First-principles data

r²SCAN predicts that the (111) face of L21 Co2TiSi has a γ_surf of 2.8 J m⁻².
HSE06 gives tetragonal KFeO2 in I-42d a theoretical E_g^dir of 4.68 eV.
r²SCAN predicts that hexagonal Ta2N in P-31m has a plasma energy ħω_p (r2SCAN) of 4.02 eV, a r2SCAN resistivity of a square wire of width 8 nm at 300 K of 27.8 μΩ cm, a phonon contribution to the resistivity at 77 K (Ziman formula, r2SCAN meta-GGA) of 4.88 μΩ cm, a τ_Drude (300 K, r2SCAN) of 10.3 fs, a temperature coefficient of the phonon-limited resistivity at 300 K in r2SCAN of 0.369 % per K and a resistivity anisotropy ρ_max/ρ_min of 2.18.
r²SCAN predicts that trigonal Rb3NaCr2O8 in P-3m1 has a volume per atom of 17 Å3/atom.
Experiment gives CaTiO3 (Pnma) a refractive index of 2.34 (perovskite, at 589 nm) and a size of the birefringence of 0.002 (perovskite, orthorhombic, single crystal, at 589 nm). r2SCAN with independent particles and HSE06's gap, at long wavelengths gives orthorhombic CaTiO3 in Pnma (gap: HSE06, wavelength: 589, thickness: 500) a long-wavelength refractive index (IPA) of 2.229 and a Δn(ω→0) in the IPA of 0.004.
r²SCAN gives the (10-14) face of rhombohedral ZrNbC2 in R-3m a γ_surf of 1.6 J m⁻².
r2SCAN, intrinsic part, bands filled at 300 K predicts that rhombohedral Pt3Se2 in R32 has a SHC for spin along the spin-current direction (r2SCAN) of 77 ħ/e S/cm and a σ_SH (r2SCAN) of 316 ħ/e S/cm.
r²SCAN gives monoclinic MnFeB in C2/m a modulus of elasticity in shear of 135 GPa and a Young's modulus of elasticity of 324 GPa.
In experiments on LiCoO2 (R-3m), the volume is 8.04 Å³/atom (298 K, diffraction). r2SCAN+rVV10 gives layered LiCoO2 in R-3m a volume per atom of 8 Å3/atom.
r2SCAN+D4 predicts that triclinic GaSe2 in P-1 has a bulk modulus B_0 of 22 GPa.
r²SCAN predicts that tetragonal CsPt2P2 in I4/mmm has a density ρ of 7.90 g/cc, an energy above the convex hull of competing phases of 128 meV atom⁻¹, a cohesive energy E_c of 4.34 eV atom⁻¹ and a DOS at the Fermi level of 0.40 per eV per atom.
r2SCAN+rVV10 predicts that the (110) face of orthorhombic La3AlTe6 in Cmc21 has an ionisation energy of 4.6 eV.
r²SCAN gives trigonal Ca2VO3 in P-3m1 (remark: without LO-TO splitting) a highest-frequency Γ mode without LO–TO splitting of 512 cm-1.
r²SCAN predicts that cubic antiperovskite Mg3AsN has a volume per atom of 15 Å3/atom.
r2SCAN+rVV10 gives the (100) face of tetragonal Ag5Te3 in I4/mcm an electron work function of 4.7 eV.
r²SCAN predicts that orthorhombic TaRuB in Pmma has a net spin moment of 0.0 μB/atom.